DFT results

- BiReO4(TeO3) in P21: hybrid DFT (HSE06) calculated E<sub>g</sub> (direct) 4.35 eV
- Rb2AgAuI6 in I4/mmm: r²SCAN+rVV10 net magnetization 0.00 μB per atom
- CuMoF8 in P4212: r²SCAN+U atomic volume 17.9 Å3/atom
- lithium tetrafluoroborate in P3<sub>1</sub>21, start: r²SCAN: G0W0 from r²SCAN minimum over k of E<sub>c</sub>(k) − E<sub>v</sub>(k) in r2SCAN-based G0W0 14.21 eV, smallest vertical gap minus band gap by single-shot GW on r2SCAN orbitals 0.03 eV
- YFe<sub>4</sub>Ge<sub>2</sub> in Pnnm, double counting: fixed, kelvin: 600: PBEsol+DMFT at 600 K with a fixed double counting percentage of magnetic-ion-derived states at the poorer edge of the DMFT gap E<sub>g</sub>, reported as 0 if E<sub>g</sub> is zero or set by a wide band 0.0 %, site-averaged persistent magnetic moment μ_Fe in DMFT 1.5 Bohr magnetons
- RhSn<sub>4</sub> in Im-3m: DFT (r2SCAN) volumetric mass density 7.62 g/cc, formation energy with respect to competing phases 288 meV per atom, cohesive energy (E<sub>coh</sub>) 3.65 eV per atom, DOS(E<sub>F</sub>) 0.61 per eV per atom
- niobium pentabromide in P-1: HSE06+D3 net magnetization 0.00 μB per atom
- HgAsP in R3: hybrid DFT (HSE06) calculated VBM–CBM gap 1.08 eV
- LiBaMg in Imma: DFT (r2SCAN) net magnetization 0.00 μB per atom
- NiMnSbO<sub>6</sub> in C2/m: DFT (r2SCAN) atomic volume 10.1 Å3/atom
- Mg<sub>2</sub>Mn<sub>3</sub>O<sub>8</sub> in R-3m: r²SCAN+U (remark: the magnetic order is undecided) net magnetization 0.69 μB per atom
- sodium hexafluorophosphate in Fm-3m: DFT (PBE) volumetric mass density 2.23 g/cc, formation energy with respect to competing phases -107 meV per atom, cohesive energy (E<sub>coh</sub>) 4.16 eV per atom [observed: density = 2.505 g/cm³ (cubic)]
- Zr4VSb3 in Cmcm: DFT (PBE) atomic volume 21.9 Å3/atom
- chalcopyrite silver aluminum sulfide: hybrid DFT (HSE06) calculated VBM–CBM gap 3.16 eV [observed: band gap = 3.13 eV (single crystal, room-temperature gap)]
- BaB6 in Pm-3m: DFT (PBE) atomic volume 11.1 Å3/atom [observed: volume = 11.11 Å³/atom (diffraction)]
- LiZnGaF6 in P-31c: r²SCAN+U net magnetization 0.00 μB per atom
- chalcopyrite zinc silicon arsenide: r²SCAN+rVV10 atomic volume 21.2 Å3/atom
- manganese carbodiimide in Fdd2: DFT (r2SCAN) maximum on-site magnetic moment 3.93 Bohr magnetons, spontaneous magnetization 0.00 T, magnetic energy difference ΔE = E<sub>other</sub> − E<sub>FM</sub> (lowest-energy other order) -113 meV per magnetic atom
- KNiO<sub>2</sub> in C2/m, gap: own, wavelength: 589, thickness: 500: r²SCAN+U with independent particles and r²SCAN+U's gap variation of the optical absorption onset with polarisation 0.08 eV, absorption coefficient at 589 nm 1.47 per μm, maximum theoretical power conversion efficiency (PCE) of a solar absorber layer 500 nm thick 21.9 %, high-frequency dielectric constant ε<sub>∞</sub> in the independent-particle approximation 6.08
- Os<sub>3</sub>Ir<sub>2</sub>Be<sub>3</sub>B in Amm2: DFT (r2SCAN) E<sub>form</sub> -0.28 eV per atom
- MgZnS<sub>2</sub> in Pmc2<sub>1</sub>: DFT (r2SCAN) calculated E<sub>g</sub> (direct) 3.31 eV
- LiBi<sub>3</sub>O<sub>4</sub>Cl<sub>2</sub> in Amm2: r²SCANh net magnetization 0.00 μB per atom
- CsRbPtCd in F-43m: DFT (r2SCAN) net magnetization 0.00 μB per atom
- YCo4As3 in P4/mmm: DFT (PBE) maximum on-site magnetic moment 0.14 Bohr magnetons, spontaneous magnetization 0.05 T, magnitude of the spin polarisation P at the Fermi energy 32 %, magnetic energy difference ΔE = E<sub>other</sub> − E<sub>FM</sub> (lowest-energy other order) 1 meV per magnetic atom